{"formula": "MnP-type NiSi", "sg": "Pnma", "case": "(010) plane strained biaxially by -1.6%", "experiment": "NiSi (Pnma): a = 5.173, b = 3.338, c = 5.605 Å (diffraction, on the paper's own axes); unstrained NiSi (orthorhombic, Pnma): density = 5.92 g/cm³ (theoretical density)", "xc": "DFT (PBEsol)", "lattice constant a [Å]": 5.035, "lattice constant b [Å]": 3.422, "lattice constant c [Å]": 5.418, "density [g/cm³]": 6.175, "mean distance to the nearest neighbour [Å]": 2.259, "shortest distance from Ni to its first shell of neighbours [Å]": 2.259}
{"formula": "bismuth aluminum sulfide (BiAlS3)", "sg": "R3c", "case": "external pressure of 1 GPa", "xc": "DFT (PBEsol)", "change in volume [%]": -1.552}
{"formula": "Al2AsSb", "sg": "P3m1", "xc": "DFT (PBE)", "hole mass (harmonic mean over directions) [m_e]": 0.253}
{"formula": "niobium tin sulfide (NbSnS4)", "case": "sheet", "xc": "DFT (PBEsol)", "remark": "doubtful", "work function [eV]": 5.63}
{"formula": "calcium gallium nitride (CaGaN)", "sg": "P4/nmm", "case": "(001) plane strained biaxially by +0.8%", "experiment": "unstrained CaGaN (P4/nmm): volume = 16.05 Å³/atom (diffraction)", "xc": "PET-OMAD-S (machine-learned potential)", "volume [Å³ per atom]": 15.7}
{"formula": "Fe2CoPd intermetallic", "sg": "Pmmm", "xc": "PET-OMat-S (machine-learned potential)", "shear modulus (Hill average) [GPa]": 49.58, "Young's modulus (Hill average) [GPa]": 135.7, "Poisson's ratio (Hill average)": 0.369, "longitudinal speed of sound in a polycrystal [km/s]": 5.142, "transverse speed of sound in a polycrystal [km/s]": 2.345, "elastic Debye temperature [K]": 336.8}
{"formula": "Dy6Co2Ga intermetallic", "sg": "Immm", "xc": "DFT (PBE)", "lattice constant a [Å]": 9.239, "lattice constant b [Å]": 9.545, "lattice constant c [Å]": 9.836}
{"formula": "Ba5Cr2Al3Sn intermetallic", "sg": "P-6m2", "xc": "DFT (PBE)", "net magnetic moment [μB per atom]": 0.00}
{"formula": "rhenium silicide (Re2Si)", "sg": "I4/mmm", "xc": "DFT (PBEsol)", "density of states within about 0.2 eV of the Fermi level [states/eV per atom]": 0.406, "mean Fermi velocity [10⁵ m/s]": 6.515, "shear modulus (Hill average) [GPa]": 158.9, "Young's modulus (Hill average) [GPa]": 412.7, "elastic constant C11 [GPa]": 556.0, "elastic constant C12 [GPa]": 210.9}
{"formula": "Li2Cu2NCl", "sg": "Immm", "xc": "DFT (PBEsol)", "longest distance from Li to its first shell of neighbours [Å]": 1.996}
{"formula": "zinc-blende HgO", "xc": "WC", "remark": "without LO-TO splitting", "highest zone-center phonon frequency [cm⁻¹]": 176}
{"formula": "niobium zirconium oxide (NbZr2O6)", "sg": "I4/mmm", "case": "(110) plane strained biaxially by +1.2%", "xc": "DFT (PBEsol)", "strain normal to the (110) plane [%]": -0.608}
{"formula": "gallium aluminum arsenide (GaAlAs2)", "sg": "P3m1", "xc": "DFT (PBEsol)", "remark": "without LO-TO splitting", "highest zone-center phonon frequency [cm⁻¹]": 367}
{"formula": "tungsten molybdenum sulfide (WMoS4)", "sg": "P-6m2", "case": "uniaxial strain ε = +3.6% along [0001]", "xc": "PBE+D3(BJ)", "lattice constant a [Å]": 3.148, "lattice constant c [Å]": 12.54, "density [g/cm³]": 6.297, "mean distance to the nearest neighbour [Å]": 2.405, "shortest distance from W to its first shell of neighbours [Å]": 2.409, "longest distance from W to its first shell of neighbours [Å]": 2.409}
{"formula": "niobium tungsten molybdenum sulfide (NbW2MoS8)", "sg": "P-6m2", "xc": "DFT (PBEsol)", "calculated band gap [eV]": 0.00}
{"formula": "Ag2PdP2O7", "sg": "C2/c", "case": "(010) plane strained biaxially by -1%", "xc": "HSE06@PBE", "calculated band gap [eV]": 3.06}
{"formula": "ScVW intermetallic", "sg": "Imma", "xc": "DFT (PBE)", "density [g/cm³]": 8.742, "mean distance to the nearest neighbour [Å]": 2.805, "lattice constant a [Å]": 5.320, "lattice constant b [Å]": 5.334, "lattice constant c [Å]": 7.491, "mean distance from the Sc site to its 16 nearest neighbours [Å]": 3.152}
{"formula": "calcium nitride (CaN2)", "sg": "I4/mmm", "xc": "DFT (PBEsol)", "lowest optical phonon at the zone centre (negative if imaginary) [cm⁻¹]": 275.5}
{"formula": "NbMoN2", "sg": "R-3m", "xc": "optB88-vdW", "formation energy [eV per atom]": -0.91}
{"formula": "TiSiO4", "sg": "Cmmm", "xc": "DFT-LDA", "formation energy [eV per atom]": -3.17}
{"formula": "ZrSiC2", "sg": "P3m1", "xc": "PET-OMAD-S (machine-learned potential)", "formation energy [eV per atom]": -0.04}
{"formula": "Ge3Si3N8", "sg": "Pm", "xc": "HSE06@PBE", "calculated smallest direct gap [eV]": 4.665}
{"formula": "tin silicide (SnSi7)", "sg": "R3", "xc": "PET-OMAD-S (machine-learned potential)", "volume [Å³ per atom]": 19.1}
{"formula": "ScY intermetallic", "sg": "R-3m", "xc": "DFT (PBEsol)", "volume [Å³ per atom]": 27.0}